chalcopyrite silver indium selenide, +0.8% uniaxial deformation along [001] / rSCAN / average volume per atom: 28.0 Å3/atom [measured: unstrained AgInSe2 (I-42d): volume = 27.27 Å³/atom (diffraction)]